Computed values

| formula | space group | experimental value | theory | atomic volume [A^3/atom] |
|---|---|---|---|---|
| KI | Cmcm | KI (Fm-3m): volume = 43.78 Å³/atom (diffraction) | DFT-r2SCAN | 42 |
| KAuH3 | I4/mmm | - | r2SCAN+rVV10 | 14 |
| BaB2C16 | Cmmm | - | DFT-r2SCAN | 14 |
| Fe4CoNi | P4/mmm | - | DFT-r2SCAN | 12 |
| Mo2Si | P6222 | - | DFT-r2SCAN | 14 |
| CoMn5S4 | Pm | - | DFT-r2SCAN | 17 |
| Ge2TeI2 | R-3m | - | r2SCAN+rVV10 | 32 |
| In4Ta4MoSe10 | R3m | - | rev-vdW-DF2 | 23 |
| ZrPtPb | F-43m | - | DFT-r2SCAN | 23 |
| TlSbS2 | C2/c | TlSbS2 (P-1): volume = 26.66 Å³/atom (diffraction) | DFT-r2SCAN | 28 |
| CaYHf2N4 | R-3m | - | DFT-r2SCAN | 13 |
| CsAu | Fm-3m | CsAu (Pm-3m): volume = 38.60 Å³/atom (293 K, diffraction) | DFT-r2SCAN | 48 |
| LuBO3 | P63/m | LuBO3 (R-3c): volume = 11.31 Å³/atom (diffraction) | PBE0 | 12 |
| CsGaOCl2 | Pbcm | - | DFT-HSE06 | 28 |
| MnGeN2 | I-42d | - | DFT-r2SCAN | 12 |
| Li3Ti3V2Co5Ge5 | Imm2 | - | r2SCAN+rVV10 | 13 |